First-principles data

DFT (r2SCAN) run on ordered Hf0.75Ti0.25S2, 2D form, +2% in-plane biaxial strain finished: conduction band minimum below the vacuum level = 5.65 eV
DFT (PBEsol) run on rutile RuO2, at 3 gigapascals finished: ΔV/V = -1.047 %
DFT (PBE) run on orthorhombic Cr5Ga11Al2 [Amm2, no. 38] finished: ΔHf = -0.01 eV per atom
DFT-LDA run on cubic LiScIr4O8 [F-43m, no. 216] finished: theoretical electronic band gap = 1.14 eV
DFT (PBE) run on orthorhombic ordered Sn0.5Si0.5O2 [Pmn2_1, no. 31] finished: lattice parameter along the a axis = 2.987 angstrom, lattice constant b = 9.188 angstrom, cell parameter along the c axis = 4.475 angstrom, ρ = 5.700 g/cm3, average nearest-neighbour interatomic distance = 1.875 angstrom, shortest bond length from Si to its first coordination sphere = 1.784 angstrom
DFT-LDA run on tetragonal TaO2F [P4_2/mmc, no. 131] finished: cell volume per atom = 14.5 Å³/atom
PBE+D3(BJ) run on rhombohedral CdSnS2 [R3m, no. 160], +1.5% strain applied along the [1-100] axis (remark: without LO-TO splitting) finished: maximum zone-center phonon frequency (no LO-TO splitting) = 300 cm⁻¹
DFT (PBEsol) run on tetragonal PbZnO2 [P4/nmm, no. 129], under biaxial strain of +3% in the (001) plane finished: E(ε) − E(0) = 19.55 meV atom⁻¹, ⟨σ∥⟩ (tension positive) = 6.018 GPa
HSE06@PBE run on CdTe finished: theoretical electronic band gap = 1.44 eV; vs measured: band gap = 1.5 eV (bulk)
DFT (PBEsol) run on tetragonal Mn2FeCoNi12 [I4/mmm, no. 139] finished: lattice parameter along the a axis = 4.937 angstrom, cell parameter along the c axis = 14.03 angstrom, ρ = 9.025 g/cm3, average nearest-neighbour interatomic distance = 2.452 angstrom
DFT (r2SCAN) run on trigonal ZrCrN2 [P-3m1, no. 164] (remark: not the ground state) finished: cell volume per atom = 10.8 Å³/atom
rev-vdW-DF2 run on AlBN2 [P3m1] finished: electron effective mass = 0.51 m_e
DFT (PBE) run on tetragonal YCu4Al8 [I4/mmm, no. 139], -1.5% strain applied along the [110] axis finished: mean ε_trans = 0.364 %
DFT-LDA run on InGaS2 [P63mc] finished: theoretical electronic band gap = 0.75 eV
DFT (PBE) run on Ir2Cu3Al3 [P-6m2], at 8 GPa finished: near-Fermi-level density of states (DOS, window half-width ≈ 0.2 eV) = 0.399 states/eV per atom
DFT (PBEsol) run on L10 FePd [P4/mmm, no. 123], at 5 gigapascals finished: frequency of the lowest Γ-point optical mode (negative values denote imaginary frequencies) = 183.9 cm⁻¹
PET-MAD-S 1.6 (machine-learned potential) run on monoclinic Hf2ZrTiO8 [Pm, no. 6], under biaxial strain of -1.6% in the (001) plane finished: cell volume per atom = 11.1 Å³/atom
DFT (PBEsol) run on wolframite NiWO4, +0.75% strain applied along the [001] axis finished: lattice parameter along the a axis = 4.519 angstrom, lattice constant b = 5.614 angstrom, cell parameter along the c axis = 4.930 angstrom, ρ = 8.141 g/cm3, average nearest-neighbour interatomic distance = 1.880 angstrom, shortest bond length from W to its first coordination sphere = 1.812 angstrom; vs measured: NiWO4 (monoclinic wolframite, P2/c): a = 4.599, b = 5.664 Å (300 K, powder XRD, on the paper's own axes)
PET-OMat-S (machine-learned potential) run on orthorhombic ZrHfTa2Si2 [Amm2, no. 38], at 6 gigapascals finished: cell volume per atom = 17.3 Å³/atom
DFT-LDA run on trigonal IrCoPdSi6 [P3m1, no. 156], at 4.5 gigapascals finished: near-Fermi-level density of states (DOS, window half-width ≈ 0.2 eV) = 0.236 states/eV per atom
DFT (PBEsol) run on hexagonal ordered Si0.5Ge0.5 [P6_3/mmc, no. 194] finished: cell volume per atom = 17.7 Å³/atom
DFT (r2SCAN) run on otavite (CdCO3) [R-3c, no. 167], under biaxial strain of -1.5% in the (10-10) plane finished: cell parameter along the c axis = 16.04 angstrom, ρ = 5.018 g/cm3, average nearest-neighbour interatomic distance = 1.488 angstrom, shortest bond length from Cd to its first coordination sphere = 2.282 angstrom, d_max from Cd to its first coordination shell = 2.308 angstrom, lattice strain perpendicular to the (10-10) planes = 1.543 %; vs measured: unstrained CdCO3 (calcite type (otavite), R-3c): a = 4.92, c = 16.298 Å (299 K, X-ray diffraction); unstrained CdCO3 (otavite, R-3c): density = 5.03 g/cm³
DFT (r2SCAN) run on cubic Bi2FeAlO6 [Fm-3m, no. 225] (remark: doubtful) finished: magnetic moment per atom = 0.10 Bohr magnetons per atom
GFN1-xTB (tight binding) run on monoclinic AlB4N3As2 [Cm, no. 8], at 3 gigapascals (remark: doubtful: it relaxed to a cell whose proportions differ from the given one's by over 8%) finished: theoretical electronic band gap = 0.31 eV
PBE+D3(BJ) run on AuAlCl4 [C2/m] finished: electron effective mass = 0.49 m_e
PET-MAD-S 1.6+D3(BJ) (machine-learned potential) run on tetragonal Ag3PS4 [I-42m, no. 121] finished: cell volume per atom = 21.3 Å³/atom; vs measured: Ag3PS4 (Pmn21): volume = 21.32 Å³/atom (diffraction)
DFT-LDA run on HfWO4 [Cmmm], -3% uniaxial strain along [001] finished: near-Fermi-level density of states (DOS, window half-width ≈ 0.2 eV) = 0.645 states/eV per atom
MACE-MPA-0 (machine-learned potential) run on monoclinic IrCoGe2 [P2_1, no. 4] (remark: without LO-TO splitting) finished: maximum zone-center phonon frequency (no LO-TO splitting) = 276 cm⁻¹
DFT (PBEsol) run on ZrTiO4 [Cm] (remark: doubtful) finished: hole effective mass mh* harmonically averaged over directions = 4.830 m_e
DFT-LDA run on FeSi [P63/mmc] finished: magnetic moment per atom = 0.61 Bohr magnetons per atom; vs measured: FeSi (phase not stated): saturation moment per atom = 0.1 μB (5 K, disordered alloy, per Fe atom, magnetisation measurements)
LDA (VWN) run on monoclinic CuInTe2 [C2/m, no. 12], under biaxial strain of -0.5% in the (100) plane finished: near-Fermi-level density of states (DOS, window half-width ≈ 0.2 eV) = 0.661 states/eV per atom, average band velocity magnitude at EF = 5.886 10⁵ m/s
DFT (PBE) run on orthorhombic Zr2NbN3 [Cmmm, no. 65] finished: near-Fermi-level density of states (DOS, window half-width ≈ 0.4 eV) = 0.415 states/eV per atom